DFT results

compound, symmetry, case, lab value, theory, remark, result
SnGe8C, Cm, "neutral Ge interstitial, 30-atom cell, from the pure elements", -, MACE-MPA-0 (machine-learned potential), -, defect formation energy -0.85 eV
tetragonal tin monoxide, -, "Tl_{Sn}, 12.5% Tl", -, r²SCAN+rVV10, -, lattice constant a 3.789 Å; lattice constant c 4.766 Å; mean distance from the doped site to its 4 nearest neighbours 2.573 Å; change in volume per atom -0.128 %
HfCuGe2, P4/nmm, "Y substituting for Hf, 1 in 8", -, r²SCAN, -, lattice constant a 3.794 Å; lattice constant c 9.128 Å; mean distance from the doped site to its 12 nearest neighbours 2.961 Å; change in volume per atom 1.819 %
triclinic Ca₃Ag₄Al₇, #2, "neutral V_{Al} (10-fold site), 28-atom cell", -, r²SCAN, -, density of states within about 0.4 eV of the Fermi level 0.386 states/eV per atom
TaMn2S6, C2/m, -, -, DFT-LDA, -, density of states within about 0.4 eV of the Fermi level 0.448 states/eV per atom; spin polarisation near the Fermi level -56.86 %; largest spin moment on one atom 2.584 μB
rhombohedral MgV₂O₄, #160, -, "MgV2O4 (tetragonally distorted spinel, I-4m2): ordered moment 0.47 μB (for V, neutron diffraction)", GGA-PBEsol, -, density of states within about 0.4 eV of the Fermi level 0.541 states/eV per atom; spin polarisation near the Fermi level 81.04 %; largest spin moment on one atom 1.577 μB
Y6P2SbAs3, Cm, -, -, GGA-PBEsol, -, volume 23.9 Å³ per atom
Ti4Mo3, C2/m, -, -, EAM (force field), -, shear modulus (Hill average) 69.28 GPa; Young's modulus (Hill average) 179.3 GPa; Poisson's ratio (Hill average) 0.294; longitudinal speed of sound in a polycrystal 5.920 km/s; transverse speed of sound in a polycrystal 3.195 km/s; elastic Debye temperature 414.9 K
rhombohedral K₂HF, #166, -, -, GGA-PBEsol, -, energy of formation -1.46 eV per atom
Mg3CdZn4S8, P3m1, "neutral Mg vacancy (site 2 of 3), 64-atom cell, from the pure elements", -, GGA-PBEsol, doubtful: the cell isn't fully relaxed, defect formation energy 5.80 eV
tetragonal Hf₃B₂, #127, -, -, HSE, -, density of states within about 0.4 eV of the Fermi level 0.676 states/eV per atom
tetragonal CaRh₂GaSi, #129, -, -, r²SCAN, -, lattice constant a 4.129 Å; lattice constant c 10.04 Å; density 6.670 g/cm³; mean distance to the nearest neighbour 2.551 Å; shortest distance between two atoms 2.364 Å
monoclinic Bi₂MnNiO₆, #14, "neutral Mn_{Ni}, 40-atom cell", -, r²SCAN, -, mean outward shift of the defect site's first shell of neighbours -0.012 Å; largest shift of a host atom 0.035 Å
tetragonal VMoO₅ (vanadyl molybdate), #85, "In_{V}, 1 in 4", -, r²SCAN+rVV10, -, lattice constant a 6.734 Å; mean distance from the doped site to its nearest neighbour 2.101 Å
In3Ga2As4Sb, Cm, "(010) surface, 6.4 Å film", -, DFT-LDA, -, theoretical band gap 0.42 eV
(110)-oriented monoclinic Ti₆N₅ surface, #12, 8.5 Å film, -, HSE, doubtful: it includes the strain energy of another functional's geometry, surface energy 2.62 J/m²